[LDA] ordered InSe0.5S0.5 in R3m, nanosheet, 2 layers: calculated minimum vertical band gap = 1.108 eV
[r2SCAN+D4] magnesium antimonate in P4_2/mnm: calculated minimum vertical band gap = 2.020 eV; vs experiment: optical gap 4.3 eV (powder, optical)
[HSE] diamond cubic elemental silicon in Fd-3m: calculated minimum vertical band gap = 3.342 eV; vs experiment: smallest direct gap 3.3 eV (diamond, 300 K)
[PBE+D3] ordered In0.8Al0.2P(100) slab in Imm2, 6.2 Å film: calculated minimum vertical band gap = 0.951 eV; vs experiment: In0.8Al0.2P (P63mc): band gap 1.8 eV (nanostructure, 300 K, broad cathodoluminescence peak assigned to the shell)